Calculated properties

According to r2SCAN, MnGa4 (Im-3m) has a largest spin moment on one atom of 2.002 μB. When it is measured, the ordered moment is 0.8 μB (for Mn, at 1.5 K, by neutron powder diffraction, on a polycrystal).